Simulation summary

Ni2Cu5 (C2/m, monoclinic); MACE-MPA-0 (machine-learned potential); bulk modulus: 147 GPa
PdIn4 (Ccce, orthorhombic); MACE-MPA-0 (machine-learned potential); bulk modulus: 42 GPa
Cd4HgTe5 (R3m); PBEsol; bulk modulus: 42 GPa
rocksalt NbC (Fm-3m, cubic); PET-OMAD-S (machine-learned potential); bulk modulus: 265 GPa; vs measured: bulk modulus 300 GPa (room-temperature experiment of Brown et al. 1966)
Co4Pt3Cu5 (Pmm2); EAM (force field); bulk modulus: 162 GPa
PbSn4Se5 (I4/mmm); MACE-MPA-0 (machine-learned potential); bulk modulus: 47 GPa
Mg3Zn3Te2Se4 (Cm, monoclinic); PBEsol; bulk modulus: 50 GPa
TaNbN (P31m, trigonal); MACE-MPA-0 (machine-learned potential); bulk modulus: 279 GPa
Mg3ZnSe3Te (P1, triclinic); PET-OMat-S+D3(BJ) (machine-learned potential); bulk modulus: 47 GPa
Mo12IrRhNi2 (Fm-3, cubic); SevenNet-0 (machine-learned potential); bulk modulus: 264 GPa
Zr2Nb3SiCN3 (Cm); MACE-MPA-0 (machine-learned potential) (remark: doubtful: it relaxed to a cell whose proportions differ from the given one's by over 8%); bulk modulus: 213 GPa
CdMg3S3Se (R3m, rhombohedral); PET-OMAD-S (machine-learned potential); bulk modulus: 54 GPa